1. CsKHfF$_6$ (P3m1, trigonal), under biaxial strain of -2.4% in the (0001) plane: PBE volume 18 Å³/atom
2. WMoS$_2$Se$_2$ (P3m1, trigonal): TASK calculated smallest direct gap 1.610 eV [measured: WMoS2Se2 (alloy, P63/mmc): optical gap = 1.74 eV (nanostructure, UV-Vis absorbance)]
3. wurtzite cadmium(II) sulfide, under biaxial strain of +0.8% in the (0001) plane: PBE calculated band gap 1.1 eV [measured: unstrained CdS (P63mc): band gap = 2.42 eV]
4. InGa$_2$P$_3$ (Imm2, orthorhombic), under biaxial strain of -1% in the (001) plane: HSE06@PBE calculated smallest direct gap 2.150 eV
5. 2H delafossite copper(I) gallium oxide, under biaxial strain of +1.5% in the (0001) plane: PBEsol (remark: doubtful) hole mass (harmonic mean over directions) 3.422 m_e
6. PbTiO$_3$ (lead titanium oxide) (Amm2, orthorhombic): MACE-MPA-0 (machine-learned potential) volume 13 Å³/atom [measured: PbTiO3 (P4mm): volume = 12.68 Å³/atom (298 K, diffraction)]
7. cristobalite-like boron orthophosphate: PBE (remark: doubtful) hole mass (harmonic mean over directions) 3.789 m_e
8. Al$_3$B$_5$P$_8$ (P3m1, trigonal): MACE-MPA-0 (machine-learned potential) (remark: doubtful: it includes the strain energy of another functional's geometry) formation energy 0.0 eV/atom